First-principles data

LDA run on BP (R-3m) finished: average volume per atom = 11.4 A^3/atom; vs experiment: BP (F-43m): volume 11.68 Å³/atom (diffraction)
SevenNet-l3i5 (machine-learned potential) run on Al3PAsSb (No. 8), +4.5% biaxial strain in the (001) plane, other dimensions held finished: energy relative to the unstrained structure = 40.25 meV/atom, average in-plane stress (σxx + σyy)/2 (tensile > 0) = 5.247 GPa
HSE03 run on Pb2HfSnO6 (I4mm) (remark: doubtful: it includes the strain energy of another functional's geometry) finished: ΔE relative to the Pmm2 configuration = -9.236 meV/atom
PET-OMAD-S (machine-learned potential) run on rock-salt SnSe (Fm-3m) finished: average volume per atom = 26.3 A^3/atom; vs experiment: volume 27.27 Å³/atom (diffraction)
PBEsol run on AlBN2 (No. 160), +0.5% uniaxial strain along [0001] (remark: doubtful) finished: hole effective mass (harmonic mean over directions) = 0.695 m_e
PBE run on NbP (niobium phosphide) (No. 187) finished: min. optical phonon freq. at Γ (imag. as negative) = 319.6 cm^-1
PBE+D3(BJ) run on Al4SeS3 (No. 156) finished: hole effective mass (harmonic mean over directions) = 0.566 m_e, GH = 20.44 GPa, VRH-averaged elastic modulus E = 51.06 GPa, elastic tensor component C11 = 106.9 GPa, elastic tensor component C12 = 28.39 GPa
MACE-MPA-0 (machine-learned potential) run on TiTaRuCu (No. 216) finished: min. optical phonon freq. at Γ (imag. as negative) = 91.24 cm^-1
PBEsol run on Sn3Ge3Si2 (No. 25), +2% uniaxial strain along [010], other dimensions held finished: energy relative to the unstrained structure = 3.547 meV/atom, applied uniaxial stress (σ > 0 for tension) = 2.239 GPa
PBEsol run on Hf4SeS3Te4, nanosheet finished: lattice parameter a = 7.494 Å, mean nearest-neighbour distance = 2.644 Å, thickness between the outermost atoms = 3.400 Å, shortest bond length from Hf to its first coordination sphere = 2.511 Å, maximum first-shell Hf–neighbour separation r_max = 2.877 Å
PBE+D3(BJ) run on NbWO4 (No. 187) finished: average volume per atom = 11.9 A^3/atom
PBE run on beta-nickel monoaluminide, -0.5% biaxial strain in the (001) plane finished: density = 5.888 g/cm³, mean nearest-neighbour distance = 2.504 Å, shortest bond length from Al to its first coordination sphere = 2.504 Å, maximum first-shell Al–neighbour separation r_max = 2.504 Å, strain along the (001) plane normal = 0.795 %; vs experiment: unstrained NiAl (Pm-3m): density 5.9 g/cm³ (298 K)
PBE run on MnFe2Si (No. 166), -2% biaxial strain in the (11-20) plane (remark: doubtful) finished: total magnetic moment per atom = 0.00 μB/atom; vs experiment: unstrained MnFe2Si (Fm-3m): saturation moment per atom 0.575 μB (saturation magnetization)
PBE0@PBE run on Ga4Al4P7As (No. 156), -0.5% uniaxial strain along [0001] finished: calculated Eg^dir = 2.711 eV
PBE+SOC run on SnSi2O6 (No. 5) finished: hole effective mass (harmonic mean over directions) = 2.961 m_e
PBE run on SrLaCu10 (P6/mmm) finished: average volume per atom = 16.2 A^3/atom
PBE+D3(BJ) run on InGaSSe (No. 156), +3.6% biaxial strain in the (0001) plane finished: average volume per atom = 26.4 A^3/atom
r2SCAN run on In4TeSeS2, sheet, -2% uniaxial strain in its plane, at right angles to a shortest lattice vector finished: lattice parameter a = 4.064 Å, unit-cell parameter b = 6.814 Å, mean nearest-neighbour distance = 2.581 Å, thickness between the outermost atoms = 5.647 Å, shortest bond length from Te to its first coordination sphere = 2.807 Å, maximum first-shell Te–neighbour separation r_max = 2.809 Å
r2SCAN+rVV10 run on α-VSO5 (No. 85), spins ferromagnetic (remark: doubtful: it includes the strain energy of another functional's geometry) finished: enthalpy of formation = -2.00 eV per atom; vs experiment: VSO5 (phase not stated): formation enthalpy -312.5 kcal/mol (298 K)
SevenNet-0 (machine-learned potential) run on TaSi3C4 (No. 156) (remark: without LO-TO splitting) finished: top zone-centre optical mode = 822 cm^-1
SevenNet-0+D3(BJ) (machine-learned potential) run on ε-indium monoselenide (No. 187) finished: average volume per atom = 29.7 A^3/atom
PBE run on MgZn3O4 (No. 25), +0.75% biaxial strain in the (001) plane (remark: doubtful) finished: average high-frequency dielectric constant = 4.473, n∞ (orientational average) = 2.115
HSEsol run on InGaAs2 (No. 115), on the lattice of InGaSb2 finished: calculated Eg = 0.00 eV; vs experiment: Ga0.5In0.5As (alloy, F-43m): band gap 0.72 eV (polycrystal, 300 K, direct, n = 5e16 to 2.5e18 cm-3, photoconductivity)
LDA run on Cd5Hg3S7Se (No. 160) finished: enthalpy of formation = -0.55 eV per atom
PBE run on GeWO5 (Amm2) finished: average volume per atom = 12.8 A^3/atom
PBE run on SrCo5In (R-3m) finished: maximum spin magnetic moment on a single atom = 1.720 μ_B
CHGNet 0.3.0 (machine-learned potential) run on SrCaSn2O6 (No. 123) (remark: without LO-TO splitting) finished: top zone-centre optical mode = 732 cm^-1
PBE run on ZrRuSi (No. 189), at 3 GPa finished: calculated Eg = 0.00 eV; vs experiment: ZrRuSi (Fe2P type, P-62m) at ambient pressure: band gap 0 eV (a metal, no gap)
HSE06 run on PbCdTe2 (No. 156), at 0.5 GPa finished: calculated Eg^dir = 1.905 eV
PBEsol run on Li2HfMoO6 (R3) finished: enthalpy of formation = -2.59 eV per atom
PBE+D3(BJ) run on ReMo3S8 (No. 187) finished: enthalpy of formation = -0.85 eV per atom
PBEsol run on CdHgAsBr (R3m), -2.4% uniaxial strain along [0001] finished: calculated Eg = 0.00 eV